| crystal | symmetry | case | functional | remark | result | experiment |
|---|---|---|---|---|---|---|
| W3Co3SnGeSi2 | Pm | - | PBEsol | - | calculated band gap 0.00 eV | - |
| Ba₂La₂MnO₆ | I4/mmm | - | rSCAN | doubtful | density of states within about 0.4 eV of the Fermi level 0.131 states/eV per atom; spin polarisation near the Fermi level 23.52 % | - |
| LaNdO₃ | P3m1 | (0001) plane strained biaxially by +0.5% | PBE | - | lattice constant a 3.892 Å; lattice constant c 6.121 Å; density 6.849 g/cm³; mean distance to the nearest neighbour 2.402 Å; shortest distance from O to its first shell of neighbours 2.316 Å; longest distance from O to its first shell of neighbours 2.757 Å | - |
| HfNbS₄ | - | two-dimensional crystal, -2% equibiaxial in-plane strain | CHGNet 0.3.0 (machine-learned potential) | - | energy relative to the unstrained cell 4.561 meV/atom; mean in-plane stress, positive in tension -1.149 N/m | - |
| ordered Sc₀.₅In₀.₅N | P4/mmm | +2.25% [100]/[001] shear strain | HSE06 | - | calculated band gap 1.66 eV | - |
| GaAl₂As₃ | P3m1 | (0001) plane strained biaxially by +2.4% | GFN1-xTB (tight binding) | - | lowest optical phonon at the zone centre (negative if imaginary) 45.52 cm⁻¹ | - |
| 2H-WSSe | P6₃mc | - | HSE06@PBE | - | calculated smallest direct gap 2.235 eV | WSSe (alloy, P63/mmc): optical gap = 1.77 eV (1 layer, micro-photoluminescence peak) |
| ordered Mg₀.₅Cd₀.₂₅Zn₀.₂₅O | Pm | - | MACE-MPA-0 (machine-learned potential) | - | lowest optical phonon at the zone centre (negative if imaginary) 75.50 cm⁻¹ | - |
| Ag₂NiO₂ | R-3m | - | PBEsol | - | net magnetic moment 0.11 μB per atom | - |
| B2AlP2As | P3m1 | +2.4% uniaxial strain along [0001], other dimensions held | PBE0 | - | calculated smallest direct gap 3.100 eV | - |
| NaAuCl2 | Amm2 | - | PBEsol | - | density of states within about 0.2 eV of the Fermi level 0.094 states/eV per atom | - |
| CoFe | Pm-3m | [111] axis strained uniaxially by +2% | RPBE | - | net magnetic moment 2.28 μB per atom | unstrained CoFe (ordered CsCl type, Pm-3m): saturation moment per atom = 2.5 μB (298 K, atomically ordered, approximate value) |
| AlBN₂ | R3m | - | HSEsol | - | calculated smallest direct gap 5.196 eV | - |
| C15 CaPd₂ | - | at p = 4.5 GPa | SevenNet-l3i5 (machine-learned potential) | - | lowest optical phonon at the zone centre (negative if imaginary) 63.56 cm⁻¹ | - |
| LiNbO3 | Amm2 | - | PBEsol | - | volume 12.3 Å³ per atom | LiNbO3 (R3c): volume = 10.62 Å³/atom (300 K, diffraction) |
| pyrite-type HInO₂ | - | - | HSE06 | - | calculated smallest direct gap 3.360 eV | HInO2 (Pmn21): optical gap = 3.7 eV (at an unstated temperature, by diffuse reflectance, on a powder) |
| In₃Al₂GaS₆ | - | two-dimensional crystal | HSE06@PBE | - | calculated smallest direct gap 2.984 eV | - |
| Cu₂ZnSnO₄ | P-3m1 | ε_biax = -2.4% in the (0001) plane, all other strains zero | PBEsol | - | spin polarisation near the Fermi level -39.84 %; largest spin moment on one atom 0.167 μB; energy relative to the unstrained cell 11.14 meV/atom; mean in-plane stress, positive in tension -5.609 GPa | - |
| ordered Mg₀.₅Zn₀.₅O | P-4m2 | +1.8% [110]/[001] shear strain | PBEsol | - | energy relative to the unstrained cell 0.803 meV/atom; shear stress 1.271 GPa | - |
| ordered MoS₁.₅Se₀.₅ | - | two-dimensional crystal, +2% equibiaxial in-plane strain | HSE06 | - | calculated smallest direct gap 1.909 eV | - |
| Hf3TiO8 | C222 | - | PBE | - | formation energy -3.43 eV per atom | - |
| HfGeSi₂O₈ | Pmmm | +3.6% [100] uniaxial strain, lateral dimensions fixed | PBE | - | mean electron effective mass 0.33 electron masses | - |
| PbGe | F-43m | +1.6% [111] uniaxial strain, lateral dimensions fixed | PET-OMAD-S (machine-learned potential) | - | energy relative to the unstrained cell 1.224 meV/atom; uniaxial stress, positive in tension 0.746 GPa | - |
| Sn2Ge3SiN8 | C2 | - | PBE | - | lattice constant a 9.988 Å; lattice constant b 6.957 Å; lattice constant c 7.057 Å; density 5.673 g/cm³; mean distance to the nearest neighbour 1.852 Å; β of the conventional cell 134.7 ° | - |